Calculated properties

Compound  Space group  Method  Result  experiment
BaIn2Te4  I422  HSE06  calculated smallest direct gap 1.92 eV; calculated band gap with SOC 1.29 eV  -
Ag2ZnSiSe4  I-4  HSE06+D3  calculated smallest direct gap 2.11 eV; calculated band gap with SOC 2.05 eV; calculated density 5.59 g/cm³; decomposition energy (negative if stable) 4 meV/atom  -
Br8SnTl6  R-3  HSE06  calculated smallest direct gap 3.28 eV; calculated band gap with SOC 2.99 eV  -
Cu2GaAlTe4  C2  r2SCAN+rVV10  calculated smallest direct gap 1.17 eV  Cu2GaAlTe4 (alloy, I-42d): band gap 1.45 eV (nanostructure)